Simulation summary

Mo3Cu in Pm-3n, no. 223 by HSE → formation energy per atom 0.26 eV atom⁻¹
VBr2I in Cmcm, Cl substituting for Br, 1 in 16 by r²SCAN+D3(BJ)-ATM → total spin moment per cell 16 Bohr magnetons, largest local spin magnetic moment μ_spin 1.944 Bohr magnetons
beta-dimagnesium silicide(3 1 1) surface, t_film = 17.2 Å by HSE12s → calculated band gap Eg 0.29 eV [measured: bulk Mg2Si (Fm-3m): band gap 0.77 eV (extrapolated to 0 K)]
Ba2CuGa7 in C222, Sn substituting for Ga (site 1 of 5), 1 in 21 by HSE → mean density of states in a window of roughly ±0.4 eV centred on EF 0.281 states/eV per atom
Bi5SbSe2Te7 in Cm, no. 8 by r²SCAN+D3(BJ) → mh* (harmonic average over directions) 0.184 m0
WPt2Ni2 in C2/m, neutral H interstitial, 30-atom cell, from the pure elements by DFT-LDA (remark: doubtful: it includes the strain energy of another functional's geometry) → energy of formation -0.32 eV
MgVO3 in Cmcm, no. 63 by vdW-DF → largest local spin magnetic moment μ_spin 0.979 Bohr magnetons
K2Zn3O4 in C2/c, no. 15, neutral vacancy on the zinc sublattice (site 1 of 2), 36-atom simulation cell by r²SCAN → calculated widest DOS gap near the Fermi level EF 2.170 eV, calculated HOMO-LUMO gap 0.000 eV
SrHg2In2(1 0 0) surface in I4/mmm, no. 139, t_film = 4.6 Å by SCAN+rVV10 (remark: doubtful) → mean density of states in a window of roughly ±0.2 eV centred on EF 0.697 states/eV per atom
Ba6Sr2Pd in Fm-3m, no. 225 by SevenNet-l3i5 (machine-learned potential) → G_VRH 11.43 GPa, polycrystalline Young's modulus (Hill) 30.06 GPa, single-crystal elastic constant C11 38.16 GPa, single-crystal elastic constant C12 21.50 GPa, single-crystal elastic constant C44 14.13 GPa, VRH Poisson's ratio 0.315
KZnSb in P63/mmc, (11-20) surface, 4.5 Å film by PET-OMat-S (machine-learned potential) → surface energy 0.32 J/m^2
HfZr2Rh3, (001) surface slab, around 15 Å in thickness, indices relative to the ordered structure's axes, outermost Rh exchanged for Ir by HISS (remark: doubtful) → electron work function 4.13 eV
Be2Zn3SSe4(1 0 0) surface in I-4m2, no. 119, t_film = 7.6 Å by r²SCAN → EA 3.12 eV
carbon nitride imide (HC2N3) by optB86b-vdW → calculated band gap Eg 4.44 eV
VMn5Ga4(1 1 0) surface in P4/mmm, no. 123, t_film = 8.0 Å by DFT-LDA (remark: doubtful) → electron work function 4.79 eV
Co3Zn in R-3m, (10-10) surface, 4.3 Å film by GGA-PBEsol → magnetic moment 1.21 μ_B/atom
RuPdGa2 in Fm-3m, no. 225 by DFT-LDA → mean density of states in a window of roughly ±0.4 eV centred on EF 0.448 states/eV per atom
AuInSn in F-43m, (110) surface, 11.7 Å film by SCAN+rVV10 → electron work function 4.49 eV
Pb4Sn3S7 in Cm, no. 8, neutral vacancy on the lead sublattice (site 3 of 4), relative to the pure elements, supercell of 42 atoms by DFT-LDA (remark: doubtful: it includes the strain energy of another functional's geometry) → energy of formation 1.86 eV
ordered Ba0.5Sr0.5(3 1 1) surface in Fd-3m, no. 227, t_film = 11.5 Å by GGA-PBEsol → electron work function 2.48 eV
V3W3Mo(0 0 1) surface in P-1, no. 2, t_film = 12.1 Å by GGA-PBEsol → calculated band gap Eg 0.00 eV
chromium(V) fluoride in Pbcm, no. 57 by optB88-vdW (remark: doubtful: it includes the strain energy of another functional's geometry) → formation energy per atom -2.45 eV atom⁻¹ [measured: formation enthalpy -1244 kJ/mol (give or take 0.021, at 298 K, from gas-phase and heterogeneous equilibria)]
B8 aluminium phosphide, iridium dopant on an aluminum site, 1/24 substitution by SOGGA → mean density of states in a window of roughly ±0.4 eV centred on EF 0.176 states/eV per atom
TaCu3Zn2 in P4/mmm by r²SCAN → a-axis length 2.821 Å, c 9.972 Å
LaPdRh3Hg in R3m, no. 160 by MACE-MPA-0 (machine-learned potential) → formation energy per atom -0.37 eV atom⁻¹
Ru2Ni3Al3Si2 in Amm2, no. 38 by GGA-PBEsol → mean density of states in a window of roughly ±0.4 eV centred on EF 0.332 states/eV per atom, G_VRH 97.28 GPa, polycrystalline Young's modulus (Hill) 252.2 GPa, Γ-point frequency of the computational cell's topmost phonon branch 406.6 cm-1, VRH Poisson's ratio 0.296, longitudinal sound speed in the polycrystalline material 6.853 km s⁻¹
yttrium nickelate(1 0 0) surface in Pnma, no. 62, t_film = 5.5 Å by GGA-PBEsol → magnetic moment 0.20 μ_B/atom
TiNbCo6 in Fm-3m by r²SCAN → a-axis length 7.145 Å
Ga2Al5P4As3 in P1, no. 1, neutral vacancy on the aluminum sublattice (site 5 of 5), 28-atom simulation cell by DD-RSH-CAM (remark: doubtful) → total spin moment per cell 0.500 Bohr magnetons, largest local spin magnetic moment μ_spin 0.236 Bohr magnetons
LiMoS2 in P-1, no. 2, neutral antisite molybdenum on the lithium sublattice (site 1 of 2), relative to the pure elements, supercell of 32 atoms by GGA-PBEsol → energy of formation 3.05 eV
Mo2GaC in R3m, (11-20) surface, 6.0 Å film by SevenNet-l3i5 (machine-learned potential) → surface energy 2.01 J/m^2
Fe2Al3Si in Fd-3m, no. 227, germanium dopant on a silicon site, 1/4 substitution by DFT-LDA → mean density of states in a window of roughly ±0.4 eV centred on EF 0.593 states/eV per atom